HoMn6Ge6 (P6/mmm): theory against experiment

Lattice constant a: calculated: DFT (PBE) 5.182 Å | lab: 5.23 Å
Lattice constant c: calculated: DFT (PBE) 8.121 Å | lab: 8.155 Å